PdSe (P4$_{2}$/mbc, tetragonal) / HSEsol / formation enthalpy -0.5 eV per atom
MnRu$_{2}$Ge (Fm$\bar{3}$m, cubic) / GGA-PBEsol / formation enthalpy -0.2 eV per atom
GaY (Cmcm, orthorhombic) / vdW-DF3-opt2 / formation enthalpy -0.7 eV per atom [measured: formation enthalpy -140 kJ/mol (powder, high-temperature direct synthesis calorimetry)]
Cu$_{3}$Ba$_{2}$NaS$_{5}$ (C2/m, monoclinic) / HSE06+D3 / formation enthalpy -1.3 eV per atom